Calculated properties

Measurements on unstrained Ga4 O7 Sr1 (C2/c) find a volume of 14.11 Å³/atom (diffraction). According to MACE-MPA-0+D3(BJ) (machine-learned potential), Ga4 O7 Sr1 in C2/c (+0.8% uniaxial strain along [001]) has a volume of 14.6 Å^3/atom. According to vdW-DF3-opt2, Br2 Cl1 I3 Rb2 Zr1 in Cm (+1% uniaxial strain along [001]) has an E_strain of 0.231 meV/atom and an axial stress under uniaxial loading (tensile positive) of 0.208 GPa. According to r2SCAN+SOC, Al1 Nb6 Sn1 in Pm-3 has a ΔEf of -0.23 eV/atom. At the r2SCAN+D3(BJ) level, Ag1 Nb3 O8 in C2/c shows a me* of 1.62 m₀. At the HISS level, TaAu in P4/mmm (on the lattice of TaPt) shows a DOS near EF (about ±0.2 eV) of 0.464 states/eV per atom and a mean carrier speed at the Fermi energy of 8.438 10⁵ m/s. According to AM05, As1 Lu1 O4 in P4/nbm has a ΔEf of -2.21 eV/atom. According to BEEF-vdW, Rb2ZnGeSe4 in I-42m has an incompressibility of 19 GPa. At the CHGNet 0.3.0 (machine-learned potential) level, Ga1 Li1 S1 Se1 in I212121 (remark: without LO-TO splitting) shows a maximum zone-center phonon frequency (no LO-TO splitting) of 285 cm^-1. According to r2SCAN, Pd3 Rh1 in I4/mmm (on the lattice of RhCu3) has a DOS near EF (about ±0.2 eV) of 1.507 states/eV per atom, a mean carrier speed at the Fermi energy of 3.229 10⁵ m/s, a product of resistivity and electron mean free path, averaged over directions of 4.612 10⁻¹⁶ Ω m², an in-plane ρλ product of 4.284 10⁻¹⁶ Ω m² and a ρλ figure of merit for c-axis transport of 5.448 10⁻¹⁶ Ω m². At the r2SCAN level, Al2 Cu2 Ga1 in P-3m1 shows a ρ(300 K) of 8.6 μΩ·cm. In the lab, MnPd (P4/mmm) shows an ordered moment of 4.4 μB (for Mn, neutron diffraction). According to HISS, B2 MnPd in Pm-3m (remark: not the ground state) has a DOS near EF (about ±0.2 eV) of 0.354 states/eV per atom, a spin polarisation in the vicinity of the Fermi level of -23.14 % and a largest on-site spin moment of 4.564 μ_B. According to r2SCAN+SOC, Al2 Nb2 Ru5 Ti1 in P4/mmm has a volume of 14.6 Å^3/atom. At the SevenNet-l3i5 (machine-learned potential) level, Pd3 Si2 in R-3m (remark: without LO-TO splitting) shows a maximum zone-center phonon frequency (no LO-TO splitting) of 379 cm^-1. At the PBEsol level, Nb1 O8 Si2 Y1 in I-4 shows an incompressibility of 224 GPa. According to TPSSh, Be1 Hg3 Te4 in I-42m has a volume of 32.0 Å^3/atom. At the optB86b-vdW level, Ge1 Pb1 Si2 Sn4 in Cm (remark: doubtful: it includes the strain energy of another functional's geometry) shows an energy of mixing ΔE_mix (reference states: Sn2GeSi and Sn2PbSi, both in space group C2/m) of 7.565 meV/atom. At the MACE-MPA-0 (machine-learned potential) level, As2 Sc3 Se1 in Immm shows a ΔEf of -1.50 eV/atom. According to LDA, Cu5 Rh1 in Cmmm (+3.6% shear strain between [100] and [001]) has a DOS near EF (about ±0.2 eV) of 0.472 states/eV per atom. At the optB88-vdW level, MgHg3Te4 in R3m (remark: doubtful: the cell isn't fully relaxed) shows a volume of 36.9 Å^3/atom. At the r2SCAN level, PdCu2 in C2/m (-1.2% uniaxial strain along [100]) (remark: without LO-TO splitting) shows a maximum zone-center phonon frequency (no LO-TO splitting) of 245 cm^-1. At the PBEsol level, Cd1 Hg4 Mg1 Te6 in P3m1 (+0.5% biaxial strain in the (0001) plane) shows a lowest optical-branch frequency at the BZ center (negative for an imaginary mode) of 14.77 cm^-1. At the PBEsol level, Sc2SiGeO7 in Cm (-2.25% biaxial strain in the (001) plane) shows an E_strain of 7.084 meV/atom and an average in-plane stress (tensile positive) of -4.385 GPa. At the PBEsol level, Lu2Se3 in C2/c shows a lowest optical-branch frequency at the BZ center (negative for an imaginary mode) of 54.56 cm^-1. At the SCAN+rVV10 level, Mo7 Ta1 in P4/mmm shows a volume of 15.7 Å^3/atom.